- FrZnI3 (Cmc21): HSEsol calculated direct gap Eg,dir 4.044 eV
- SrSnS2 (P21/m), (100) surface plane, film thickness 8.4 Å: HSE06 calculated direct gap Eg,dir 1.998 eV
- SrCaMgP2 (Cmc21): HSE06 calculated direct gap Eg,dir 2.109 eV
- K2W2O7 (P21/c), (010) surface plane, film thickness 6.9 Å: HSE12s calculated direct gap Eg,dir 4.668 eV
- RbKCdO2 (I4mm): r2SCAN-L calculated direct gap Eg,dir 1.752 eV
- Y2ScAlO6 (R-3), (11-20) surface plane, film thickness 5.5 Å: HSE06 calculated direct gap Eg,dir 5.106 eV
- MgTi3O6, (11-20) film, about 8 Å thick (on the ordered crystal's own axes): HISS calculated direct gap Eg,dir 1.014 eV
- TiRuRhAl (F-43m): HSE06 calculated direct gap Eg,dir 0.481 eV
- In4GaAsSb4 (R3m), (11-20) surface, 4.5 Å film: PBEsol calculated direct gap Eg,dir 1.350 eV
- CdPSe2S (C2/m), nanosheet, N = 2 layers: LDA calculated direct gap Eg,dir 1.683 eV
- BaSrAgBi (F-43m), (110) surface plane, film thickness 11.5 Å: PBEsol (remark: doubtful: the gap is so narrow that the bands may be crossed or inverted) calculated direct gap Eg,dir 0.390 eV
- fluorite CaF2, (311) surface plane, film thickness 8.2 Å: HSEsol calculated direct gap Eg,dir 7.390 eV; vs observed: bulk CaF2 (fluorite, Fm-3m): smallest direct gap = 11.7 eV (single crystal, Γ15-Γ1 interband transition, above exciton peak, reflection spectra)
- Cd6Se5Te (P31m), (10-10) surface, 19.6 Å film: HSE06 calculated direct gap Eg,dir 1.886 eV
- PbHfO3 (R-3), (11-20) surface plane, film thickness 11.3 Å: HSE12s calculated direct gap Eg,dir 4.577 eV; vs observed: bulk PbHfO3 (perovskite, Pbam): band gap = 3.4 eV (optical measurement)
- ScBiS3 (P21/m), (100) surface plane, film thickness 12.2 Å: optB86b-vdW calculated direct gap Eg,dir 0.931 eV
- ScAgTe2 (P-3m1): HSE06 calculated direct gap Eg,dir 1.719 eV